formula  symmetry  system  lab value  theory  cell volume per atom [Å^3/atom]
MnO  Cmc21  -1% biaxial strain in the (001) plane  unstrained MnO (Fm-3m): volume = 10.99 Å³/atom (diffraction)  LDA+U  12.6
Ca₂AgGa  P4/mmm  -  -  optB88-vdW  24.7
ZrTi₂VGe₂  P4mm  -  -  optPBE-vdW  16.9
B8 beryllium selenide  -  -  -  HSE06  14.6